trigonal SnPtS2Se2 (space group P3m1) was studied in PBE+D3(BJ), where its a-axis lattice constant equals 3.697 angstrom, its c equals 11.03 angstrom, its theoretical density equals 6.816 g/cm^3 and its mean nearest-neighbor separation equals 2.542 angstrom.

Within DFT-PBE, rhombohedral FeCo2Ni (space group R-3m) is found to have an a-axis lattice constant of 2.500 angstrom, a c of 24.61 angstrom, a theoretical density of 8.691 g/cm^3 and a mean nearest-neighbor separation of 2.498 angstrom.

B8 BaO (-1% (0001) biaxial strain) was studied in DFT-PBE, where its a-axis lattice constant equals 3.774 angstrom, its c equals 6.666 angstrom, its theoretical density equals 6.194 g/cm^3, its mean nearest-neighbor separation equals 2.743 angstrom, its shortest bond length from Ba to its first coordination sphere equals 2.743 angstrom and its maximum distance from Ba to its first-shell neighbors equals 2.743 angstrom. When unstrained BaO (rock salt, Fm-3m) is measured, the density is 5.992 g/cm³ (298 K, X-ray density).

monoclinic GeSiO4 (space group C2) was studied in DFT-PBEsol, where its a-axis lattice constant equals 4.980 angstrom, its unit-cell parameter b equals 8.892 angstrom, its c equals 8.457 angstrom, its theoretical density equals 2.922 g/cm^3, its mean nearest-neighbor separation equals 1.649 angstrom and its ∠(a, c) of the conventional cell equals 91.42 °.

Within DFT-PBEsol, orthorhombic La2AuCuSe4 (space group Pma2) is found to have an a-axis lattice constant of 7.696 angstrom, a unit-cell parameter b of 7.589 angstrom, a c of 6.402 angstrom, a theoretical density of 7.588 g/cm^3, a mean nearest-neighbor separation of 2.600 angstrom and a shortest bond length from Se to its first coordination sphere of 2.401 angstrom.

VSnO4 (space group Cmmm) was studied in DFT-PBEsol, where its a-axis lattice constant equals 6.498 angstrom, its unit-cell parameter b equals 6.530 angstrom, its c equals 3.100 angstrom, its theoretical density equals 5.899 g/cm^3 and its mean nearest-neighbor separation equals 1.942 angstrom.

Within DFT-PBE, tetragonal Cu2PbGeSe4 (space group I-4) (-1.5% (001) biaxial strain) is found to have an a-axis lattice constant of 5.806 angstrom, a c of 12.30 angstrom, a theoretical density of 5.788 g/cm^3, a mean nearest-neighbor separation of 2.521 angstrom, a shortest bond length from Cu to its first coordination sphere of 2.461 angstrom and a maximum distance from Cu to its first-shell neighbors of 2.484 angstrom.

Within DFT-r2SCAN, trigonal MgAl2CGe (space group P3m1) (pressurized to 4.5 GPa) is found to have an a-axis lattice constant of 3.700 angstrom, a c of 6.171 angstrom, a theoretical density of 3.698 g/cm^3, a mean nearest-neighbor separation of 2.251 angstrom, a shortest bond length from C to its first coordination sphere of 2.047 angstrom and a maximum distance from C to its first-shell neighbors of 2.164 angstrom.

Within DFT-PBE, rhombohedral PbSi9 (space group R3m) (pressurized to 4 GPa) is found to have an a-axis lattice constant of 3.886 angstrom, a c of 48.30 angstrom, a theoretical density of 3.627 g/cm^3, a mean nearest-neighbor separation of 2.357 angstrom, a shortest bond length from Si to its first coordination sphere of 2.312 angstrom and a maximum distance from Si to its first-shell neighbors of 2.632 angstrom.

rhombohedral Ni4GeSi3 (space group R3) (+2.4% (0001) biaxial strain) was studied in DFT-r2SCAN, where its a-axis lattice constant equals 6.513 angstrom, its c equals 7.700 angstrom, its theoretical density equals 6.897 g/cm^3, its mean nearest-neighbor separation equals 2.366 angstrom, its shortest bond length from Ge to its first coordination sphere equals 2.375 angstrom and its maximum distance from Ge to its first-shell neighbors equals 2.505 angstrom.

CuPt-ordered Ga2AsSb (space group R3m) (at 3 GPa) was studied in DFT-PBE, where its a-axis lattice constant equals 4.168 angstrom, its c equals 20.44 angstrom, its theoretical density equals 5.445 g/cm^3, its mean nearest-neighbor separation equals 2.508 angstrom, its shortest bond length from Ga to its first coordination sphere equals 2.460 angstrom and its maximum distance from Ga to its first-shell neighbors equals 2.640 angstrom.

orthorhombic CoAg2Cu (space group Ama2) (uniaxially strained by +2% along [010]) was studied in DFT-PBEsol, where its a-axis lattice constant equals 4.293 angstrom, its unit-cell parameter b equals 9.740 angstrom, its c equals 5.365 angstrom, its theoretical density equals 10.01 g/cm^3, its mean nearest-neighbor separation equals 2.552 angstrom and its shortest bond length from Cu to its first coordination sphere equals 2.496 angstrom.

Within DFT-PBEsol, orthorhombic Fe2CoNi (space group Pmma) (+3% (010) biaxial strain) (remark: doubtful) is found to have an a-axis lattice constant of 5.107 angstrom, a unit-cell parameter b of 3.338 angstrom, a c of 10.23 angstrom and a maximum distance from Fe to its first-shell neighbors of 2.568 angstrom.

Within DFT-PBEsol, ilmenite-type ZnSnO3 (space group R-3) (+2% biaxial strain in the (0001) plane) is found to have an a-axis lattice constant of 5.422 angstrom, a c of 13.79 angstrom, a theoretical density of 6.588 g/cm^3, a mean nearest-neighbor separation of 2.050 angstrom, a shortest bond length from Zn to its first coordination sphere of 2.045 angstrom and a maximum distance from Zn to its first-shell neighbors of 2.323 angstrom. Measurements on unstrained ZnSnO3 (R-3) find a = 5.284, c = 14.091 Å (powder, X-ray diffraction).

trigonal Ge2As2Te5 (space group P-3m1) (-1% (0001) biaxial strain) was studied in rev-vdW-DF2, where its a-axis lattice constant equals 4.108 angstrom, its c equals 16.87 angstrom, its theoretical density equals 6.287 g/cm^3, its mean nearest-neighbor separation equals 2.903 angstrom, its shortest bond length from Ge to its first coordination sphere equals 2.945 angstrom and its maximum distance from Ge to its first-shell neighbors equals 2.971 angstrom. In the lab, unstrained Ge2As2Te5 (trigonal, P-3m1) shows a = 4.084, c = 17.01 Å and a density of 6.3 g/cm³ (X-ray density).

orthorhombic PbTiCSn (space group Pmm2) was studied in PBE+D3(BJ), where its a-axis lattice constant equals 3.486 angstrom, its unit-cell parameter b equals 3.531 angstrom, its c equals 7.057 angstrom, its theoretical density equals 7.375 g/cm^3, its mean nearest-neighbor separation equals 2.271 angstrom and its shortest bond length from Sn to its first coordination sphere equals 2.152 angstrom.